{"compound": "Li3Pb", "space_group": "#225", "method": "MACE-MPA-0 (machine-learned potential)", "remark": "without LO-TO splitting", "maximum zone-center phonon frequency (no LO-TO splitting) [cm^-1]": 304}
{"compound": "cubic boron phosphide", "system": "+1.5% biaxial strain parallel to (001)", "method": "DFT-LDA", "remark": "without LO-TO splitting", "maximum zone-center phonon frequency (no LO-TO splitting) [cm^-1]": 810, "expt.": "unstrained BP (zinc blende, F-43m): highest zone-centre phonon 794 cm⁻¹ (300 K, Raman scattering)"}
{"compound": "tungsten tetraboride (WB4)", "space_group": "#71", "method": "r2SCAN meta-GGA", "remark": "without LO-TO splitting", "maximum zone-center phonon frequency (no LO-TO splitting) [cm^-1]": 863}
{"compound": "Al4CuRu", "space_group": "#129", "system": "-2% biaxial strain parallel to (001)", "method": "PET-OMat-S (machine-learned potential)", "remark": "without LO-TO splitting", "maximum zone-center phonon frequency (no LO-TO splitting) [cm^-1]": 327}
{"compound": "SrAg2ZrTe4", "space_group": "Cmm2", "method": "DFT (PBE)", "remark": "without LO-TO splitting", "maximum zone-center phonon frequency (no LO-TO splitting) [cm^-1]": 219}
{"compound": "LaBiAl2O6", "space_group": "R3", "method": "PET-OMat-S (machine-learned potential)", "remark": "without LO-TO splitting", "maximum zone-center phonon frequency (no LO-TO splitting) [cm^-1]": 714}
{"compound": "Al2C4Ta3Ti3", "space_group": "#156", "method": "SevenNet-l3i5 (machine-learned potential)", "remark": "without LO-TO splitting", "maximum zone-center phonon frequency (no LO-TO splitting) [cm^-1]": 645}
{"compound": "Ag5In3Sb4", "space_group": "Pmm2", "method": "MACE-MPA-0 (machine-learned potential)", "remark": "without LO-TO splitting", "maximum zone-center phonon frequency (no LO-TO splitting) [cm^-1]": 126}